First-principles data

Q: What does SCAN0 give for Sr2Zr3O8 (space group C2/m)?
A: The calculated largest energy gap near the Fermi level is 6.607 eV and the calculated HOMO-LUMO gap is 6.607 eV.

Experiment gives undoped BeS (F-43m) a band gap of 5.5 eV.
Task: estimate the DFT (LDA) result for substitutional manganese on the beryllium site in B3 beryllium monosulfide (on 1 of 27 sublattice sites).
Answer: calculated largest energy gap near the Fermi level 1.434 eV and calculated HOMO-LUMO gap 1.434 eV

Q: What does DFT-HSE06 give for fergusonite lutetium orthotantalate (space group C2/c)?
A: The calculated largest energy gap near the Fermi level is 5.748 eV and the calculated HOMO-LUMO gap is 5.748 eV.

Q: What does DFT-HSE06 give for CsRb3Cu2As2 (space group Pm)?
A: The calculated largest energy gap near the Fermi level is 1.559 eV and the calculated HOMO-LUMO gap is 1.559 eV.

Q: What does DFT-HSE06 give for substitutional molybdenum on the tantalum site in Bi3TaO7 (space group C222_1) (on 1 of 4 sublattice sites) (remark: doubtful)?
A: The calculated largest energy gap near the Fermi level is 1.714 eV.

Task: estimate the DFT-HSE06 result for C substituting for N (next to 1 Zr) in Ba2ZrTiN4 (space group P4mm) (1 in 16) (remark: doubtful).
Answer: calculated largest energy gap near the Fermi level 0.672 eV and M_tot per cell 1 μ_B

Q: What does BLYP give for KGaCr2O8 (space group C2/m)?
A: The calculated largest energy gap near the Fermi level is 2.355 eV and the calculated HOMO-LUMO gap is 2.355 eV.

Q: What does GAM give for substitutional sulfur on the phosphorus site (site 3 of 5) in In4Al4P7As (space group P2) (on 1 of 14 sublattice sites)?
A: The calculated largest energy gap near the Fermi level is 1.586 eV and the calculated HOMO-LUMO gap is 0.000 eV.

Task: estimate the DFT-r2SCAN result for a neutral O vacancy (site 1 of 6) in Sr4Hf3TiO12 (space group P-1) (40-atom cell).
Answer: calculated largest energy gap near the Fermi level 2.915 eV and calculated HOMO-LUMO gap 0.169 eV

Task: estimate the DFT-r2SCAN result for a neutral gallium vacancy defect (site 5 of 8) in Ga8P7As (space group P1) (32 atoms/cell) (remark: doubtful: the moment doesn't fit the electron count, so bands are partly filled on this k-mesh).
Answer: calculated largest energy gap near the Fermi level 1.493 eV and calculated HOMO-LUMO gap 0.000 eV

Task: estimate the DFT-HSE06 result for a neutral As-on-P antisite in Ba3Sr3As4P2 (space group P-62m) (36-atom cell).
Answer: calculated largest energy gap near the Fermi level 0.952 eV and calculated HOMO-LUMO gap 0.952 eV

In experiments on undoped Cu2SiS3 (Cc), the band gap is 2.56 eV (powder).
Q: What does DSH give for substitutional bromine on the sulfur site (next to 3 Cu and 1 Si) in Cu2SiS3 (space group Cmc2_1) (on 1 of 18 sublattice sites)?
A: The calculated largest energy gap near the Fermi level is 1.297 eV, the calculated HOMO-LUMO gap is 1.297 eV, the M_tot per cell is 1 μ_B and the highest spin magnetic moment among all atomic sites is 0.185 μ_B.

Task: estimate the rVV10 result for substitutional silicon on the phosphorus site (next to 4 Se) in AlPS2Se2 (space group P222) (on 1 of 4 sublattice sites).
Answer: calculated largest energy gap near the Fermi level 1.272 eV and calculated HOMO-LUMO gap 0.000 eV

Q: What does DD-RSH-CAM give for substitutional yttrium on the zirconium site (site 4 of 4) in Sr4Zr4O11 (space group P1) (on 1 of 8 sublattice sites)?
A: The calculated largest energy gap near the Fermi level is 2.761 eV, the calculated HOMO-LUMO gap is 0.993 eV, the M_tot per cell is 1 μ_B and the highest spin magnetic moment among all atomic sites is 0.043 μ_B.

Q: What does SOGGA give for Ga8Te2Se5S (space group P1)?
A: The calculated largest energy gap near the Fermi level is 0.625 eV and the calculated HOMO-LUMO gap is 0.625 eV.

Q: What does DFT-HSE06 give for a neutral tellurium vacancy defect in strontium tellurate (space group I4_1/a) (24 atoms/cell)?
A: The calculated largest energy gap near the Fermi level is 2.305 eV, the calculated HOMO-LUMO gap is 2.305 eV and the M_tot per cell is 6 μ_B.

Experimentally, undoped La2O3 (P-3m1) has a band gap of 5.4 eV.
Q: What does DFT-HSE06 give for substitutional sulfur on the oxygen site in lanthanum sesquioxide (space group R-3c) (on 1 of 18 sublattice sites)?
A: The calculated largest energy gap near the Fermi level is 4.859 eV and the calculated HOMO-LUMO gap is 4.859 eV.

Task: estimate the HISS result for Mg4SSe3 (space group Pmn2_1).
Answer: calculated largest energy gap near the Fermi level 4.307 eV and calculated HOMO-LUMO gap 4.307 eV

Experiment gives NiWO4 (P2/c) a band gap of 2.97 eV (wolframite).
Q: What does TM give for monoclinic nickel tungsten oxide (remark: not the ground state)?
A: The calculated largest energy gap near the Fermi level is 1.135 eV and the calculated HOMO-LUMO gap is 1.135 eV.

Q: What does DFT-HSE06 give for a neutral Cl vacancy (2-fold site) in Cd3AsCl2Br (space group Pm) (28-atom cell)?
A: The calculated largest energy gap near the Fermi level is 0.845 eV, the calculated HOMO-LUMO gap is 0.792 eV, the M_tot per cell is 1 μ_B and the highest spin magnetic moment among all atomic sites is 0.146 μ_B.

As measured, undoped YVO4 (zircon, I41/amd) has a band gap of 3.8 eV (single crystal, optical absorption and reflectance).
Task: estimate the DFT-r2SCAN result for substitutional tantalum on the yttrium site in fergusonite-type yttrium vanadate (on 1 of 4 sublattice sites).
Answer: calculated largest energy gap near the Fermi level 2.069 eV and calculated HOMO-LUMO gap 0.334 eV

Task: estimate the DFT-PBEsol result for a neutral cadmium self-interstitial in MgCdS2 (space group Pmc2_1) (32 atoms/cell).
Answer: calculated largest energy gap near the Fermi level 1.058 eV and calculated HOMO-LUMO gap 1.058 eV

Q: What does DD-RSH-CAM give for BeZn7Te8 (space group Amm2)?
A: The calculated largest energy gap near the Fermi level is 2.765 eV and the calculated HOMO-LUMO gap is 2.765 eV.

Q: What does B1WC give for a neutral silicon vacancy defect in Cs2SiH6 (space group P-3m1) (54 atoms/cell)?
A: The calculated largest energy gap near the Fermi level is 2.812 eV and the calculated HOMO-LUMO gap is 2.812 eV.